Bi<sub>10</sub>Se<sub>3</sub> [No. 166] was studied in hybrid DFT (HSE06), where its calculated bandgap energy equals 0.00 eV.

Mg<sub>2</sub>Ga<sub>2</sub>SeS<sub>4</sub> [No. 156] was studied in hybrid DFT (HSE06), where its calculated bandgap energy equals 2.29 eV.

MgZrN<sub>2</sub> [No. 166] was studied in hybrid DFT (HSE06), where its calculated bandgap energy equals 2.04 eV.

Within hybrid DFT (HSE06), Ag<sub>2</sub>HgSnTeSe<sub>3</sub> [No. 8] is found to have a calculated bandgap energy of 0.28 eV.

ScNb<sub>3</sub>O<sub>9</sub> [No. 15] was studied in PBE0, where its calculated bandgap energy equals 6.01 eV.

Within hybrid DFT (HSE06), Sb2O2(SeO3) [Aem2] is found to have a calculated bandgap energy of 3.74 eV.

Within DD-r2SCANH with spin-orbit coupling, chalcopyrite AgAlSe2 [I-42d] is found to have a calculated bandgap energy of 2.73 eV. As measured, it has a band gap of 2.55 eV.

Within r2SCAN+rVV10, LaAsS [No. 62] is found to have a calculated bandgap energy of 0.00 eV.

alpha-zirconium molybdate was studied in hybrid DFT (HSE06), where its calculated bandgap energy equals 4.54 eV.

Within hybrid DFT (HSE06), CuCd<sub>2</sub>InS<sub>4</sub> [No. 31] is found to have a calculated bandgap energy of 1.53 eV.

CrCd<sub>12</sub>As<sub>23</sub> [No. 1] was studied in r2SCAN+rVV10, where its calculated bandgap energy equals 0.00 eV.

Lu2CdS4 [Fd-3m] was studied in DD-r2SCANH with spin-orbit coupling, where its calculated bandgap energy equals 2.61 eV. In the lab, it shows a band gap of 2.5 eV (powder, 300 K, optical).